At the DFT (PBEsol) level, Ni2MnTa (I4/mmm) shows a net magnetization of 0.56 μ_B/atom.
At the DFT (PBEsol) level, TaCo2Al (Fm-3m) shows a net magnetization of 0.49 μ_B/atom. Measurements on it find a saturation moment per atom of 0.375 μB.
At the vdW-DF-cx level, GaAlCu2Co2Ru2 (P4mm) (periodic 1/1 multilayer) shows a net magnetization of 0.34 μ_B/atom.
According to HSE06 hybrid DFT, EuFCl (P4/nmm) has a net magnetization of 2.33 μ_B/atom.
According to LDA (VWN), 1T-MnSe2 (P-3m1) has a net magnetization of 0.94 μ_B/atom. Measurements on MnSe2 (P-3m1) find a saturation moment per atom of 1.3 μB (monolayer, film, approximate, MBE-grown on GaSe-seeded GaAs).
At the rev-vdW-DF2 level, VZrTe4 (P-3m1) (periodic 2/2 multilayer) shows a net magnetization of 0.20 μ_B/atom.
At the DFT (PBEsol) level, Cu2NiCo (Imm2) shows a net magnetization of 0.48 μ_B/atom.
At the r²SCAN-L level, NiPtFe4 (P6/mmm) shows a net magnetization of 1.57 μ_B/atom.